Simulation summary

manganese titanium chloride (MnTiCl6) in R-3 by HSE06 => theoretical E_gap 2.82 eV
MoSn2Se3Te3 in P3m1 by rev-vdW-DF2 => theoretical E_gap 0.00 eV
cobalt nickel silicide (CoNiSi4) in Pmmn, under biaxial strain of +3% in the (100) plane by LAK => theoretical E_gap 0.00 eV
LaGa2 in P6/mmm, +1% uniaxial strain along [1-100] by HSE06 => theoretical E_gap 0.00 eV [lab value: unstrained LaGa2 (P6/mmm): band gap 0 eV (a metal, no gap)]
vacancy-ordered double perovskite rubidium hexachloroplatinate, under biaxial strain of +0.5% in the (001) plane by evGW0@r²SCAN => theoretical E_gap 4.82 eV
ordered Pb2Cu2Te0.5S0.5Se2 in P-1, under biaxial strain of +1.2% in the (100) plane by vdW-DF3-opt2 => theoretical E_gap 0.00 eV
InBAs2 in P3m1 by HSE06 => theoretical E_gap 0.00 eV
cobalt iridium germanide (CoIrGe2) in P2_1, uniaxially strained by +1.6% along [001] by PBEsol => theoretical E_gap 0.00 eV
TaAg in P4/mmm by r²SCAN+SOC => theoretical E_gap 0.00 eV
RbPtO6I in P312 by HSE06 => theoretical E_gap 3.83 eV
orthorhombic tin selenide in Pnma, +2.4% shear, axes [100] and [010] by rev-vdW-DF2 => theoretical E_gap 0.51 eV [lab value: unstrained SnSe (orthorhombic alpha-SnSe, Pnma): band gap 0.96 eV (single crystal, 300 K)]
Al4N3P in Amm2 by r²SCAN => theoretical E_gap 0.00 eV
cobalt nickel phosphide (CoNiP) in P4/nmm, under biaxial strain of +1.5% in the (100) plane by HSE06 => theoretical E_gap 0.00 eV
lead zirconium titanium oxide (PbZrTi2O7) in P2_1/m, in the PbHf2ZrO7 lattice by HSE06 => theoretical E_gap 3.94 eV
cesium sodium vanadium selenide (CsNa2VSe4) in I-42m by HSE06 => theoretical E_gap 2.03 eV
sodium manganese dioxide in P2/c, [001] axis strained by +1.5%, remaining dimensions unchanged by r²SCAN => theoretical E_gap 1.78 eV
AsTe in Fm-3m, +2.4% shear, axes [001] and [110] by PBEsol => theoretical E_gap 0.00 eV
niobium hafnium platinum sulfide (NbHfPt2S8) in C2/m by MS1 => theoretical E_gap 0.00 eV
intermetallic Ni7Zn3 in C2/m, NSP calculation by MS1 => theoretical E_gap 0.00 eV
Mo4ReS9Te in Cm, biaxially strained by -2.4% in the (001) plane, cell otherwise fixed by HSE03 => theoretical E_gap 0.00 eV
ordered Al0.5In2.5Zr2 in P4/mmm by r²SCAN => theoretical E_gap 0.00 eV
cesium barium hydride (CsBaH3) in Pm-3m by r²SCAN => theoretical E_gap 2.55 eV
Cu2MoO4 in Fd-3m by HSE06 => theoretical E_gap 2.54 eV
In6GaAs7 in R3 by HSE06 => theoretical E_gap 0.50 eV
C6H6O4 in P21, at 4 GPa by r²SCAN+D3(BJ) => theoretical E_gap 3.35 eV
intermetallic TaTiAl10 in R-3, under biaxial strain of -1% in the (11-20) plane by r²SCAN => theoretical E_gap 0.00 eV
scheelite zirconium germanate by HSEsol => theoretical E_gap 5.68 eV
lutetium aluminum silicide (Lu2AlSi2) in Immm by PBEsol => theoretical E_gap 0.00 eV
Si2H4O2SSe in Pc, under an applied pressure of 2 GPa by rVV10 => theoretical E_gap 2.92 eV
intermetallic Sr2Au6In in Fm-3m, under an applied pressure of 1.5 GPa by BLYP => theoretical E_gap 0.00 eV
ordered In0.375Ga0.125Al0.5Sb0.125As0.875 in Pm, under biaxial strain of +1.2% in the (100) plane by HSE06 => theoretical E_gap 0.75 eV
Si3P4 in P-43m, in the Si3As4 lattice by HSE06+D3(BJ) => theoretical E_gap 1.41 eV